| Compound | Space group | System | Method | Remark | Result | measured |
|---|---|---|---|---|---|---|
| Hg2Zn5Te7 | I-4m2 | - | PBEsol | - | computed min. direct gap 0.388 eV | - |
| LaZrNO2 | I2_12_12_1 | - | r2SCAN | - | computed min. direct gap 2.856 eV | LaZrNO2 (Pnma): band gap 2.8 eV |
| C2N2S2Se | Pnma | at 1.5 GPa | HSE06+D3(BJ) | - | computed min. direct gap 3.431 eV; orientationally averaged effective hole mass (harmonic average) 1.722 m_0 | - |
| GeC (germanium carbide) | P3m1 | - | GFN1-xTB (tight binding) | - | computed min. direct gap 3.019 eV | - |
| C4H6N4O3Se2 | P-1 | at 3 GPa | DD-RSH-CAM | - | computed min. direct gap 5.533 eV | - |
| LuSF | R-3m | - | HSE06 | - | computed min. direct gap 4.318 eV; orientationally averaged effective hole mass (harmonic average) 0.535 m_0 | - |
| Pb3ZrTi2O9 | Pm | +2.4% uniaxial strain along [001], other dimensions held | B3LYP | - | computed min. direct gap 3.946 eV | - |
| Ge6S2SeTe3 | C2/m | - | r2SCAN0 | doubtful | computed min. direct gap 1.150 eV | - |
| Sr2Ca2Sb2S | I4/mmm | - | LDA | - | computed min. direct gap 1.050 eV | - |
| LuSeO3F | P-1 | -1.5% biaxial strain in the (001) plane | PBE0 | - | computed min. direct gap 6.729 eV | - |
| cubic antiperovskite Ca3GeO | - | at 2 GPa | B3LYP | - | computed min. direct gap 0.975 eV; median photon energy hν for optical transitions 3.571 eV | Ca3GeO (Imma) at ambient pressure: band gap 0.8 eV (powder, diffuse reflectance) |
| BaGe7P12 | R-3 | -2% biaxial strain in the (0001) plane | TASK | - | computed min. direct gap 1.734 eV | - |
| AsCl3 (arsenic(III) chloride) | R-3 | at 1.5 GPa | GW (G₀W₀@PBEsol) | - | computed min. direct gap 5.631 eV | - |
| GeH3F2NOS | P-1 | at 0.5 GPa | HISS+SOC | - | computed min. direct gap 7.819 eV | - |
| ilmenite cadmium metastannate | R-3 | -1% uniaxial strain along [11-20] | HSE06 | - | computed min. direct gap 2.902 eV; strain energy per atom 0.730 meV/atom; axial stress under uniaxial loading (tensile positive) -1.786 GPa | unstrained CdSnO3 (ilmenite, R-3): band gap 3.07 eV |
| SnCd3STe3 | P3m1 | +1.6% biaxial strain in the (11-20) plane | HSE06 | - | computed min. direct gap 1.706 eV; strain energy per atom 2.163 meV/atom; average of the two in-plane principal stresses (tension taken as positive) 0.730 GPa | - |
| PtS2 | P21/c | - | HSE06 | - | computed min. direct gap 2.545 eV | - |
| Ag2HfSO6 | Fm-3m | at 7.5 GPa | r2SCANh | - | computed min. direct gap 4.268 eV | - |
| SrCd2As2 | P-3m1 | -0.8% uniaxial strain along [0001] | PBEsol | - | computed min. direct gap 0.207 eV | - |
| C4H5F2NO2 | P21/c | at 4.5 GPa | r2SCAN+D3(BJ) | - | computed min. direct gap 6.117 eV | - |
| In6P3AsSb2 | P3m1 | +1% uniaxial strain along [0001] | M06-HF | - | computed min. direct gap 4.147 eV | - |
| Al4CO4 (aluminum tetraoxycarbide) | Cmc2_1 | -1% biaxial strain in the (001) plane | HSE06 | - | computed min. direct gap 5.390 eV; strain energy per atom 2.098 meV/atom; average of the two in-plane principal stresses (tension taken as positive) -2.656 GPa | - |
| ZrPt2S6 | C2/m | -1.5% uniaxial strain along [010] | rev-vdW-DF2 | - | computed min. direct gap 0.944 eV | - |
| PbV2O6 (lead metavanadate) | Pmma | on the lattice of PbNb2O6 | BLYP | doubtful: the gap is so narrow that the bands may be crossed or inverted | computed min. direct gap 0.285 eV | unstrained PbV2O6 (Pnma): band gap 2.6 eV |